Computed values

Crystal & Symmetry & System & experiment & Theory & Calculated E_gap [eV] \\
\hline
AsCa4O3Rb & P-6m2 & [0001] axis strained uniaxially by +0.8% & - & PBE & 1.32 \\
Ge2O6Ti & C222 & - & - & PBE0 & 6.47 \\
rock-salt InAs & Fm-3m & - & InAs (phase not stated): band gap = 0.36 eV (300 K, thermal band gap) & r²SCAN+SOC & 0.00 \\
yttrium oxide (Y2O3) & R-3c & (0001) in-plane biaxial strain of -1.5% & unstrained Y2O3 (cubic, Ia-3): band gap = 5.6 eV & PBEsol & 4.56 \\
spinel iron indium sulfide & - & ferromagnetic & FeIn2S4 (alloy, Fd-3m): band gap = 1.46 eV (20 K, optical transmission) & PBE & 0.00 \\
Al4Cu3Ti7 & P4mm & (001) plane strained biaxially by -3%, remaining dimensions unchanged & - & PBE & 0.00 \\
C8Si7Ti & P3m1 & (0001) in-plane biaxial strain of -3% & - & LDA & 0.48 \\
Sc2GaAlO6 & P-6m2 & - & - & PBEsol & 3.19 \\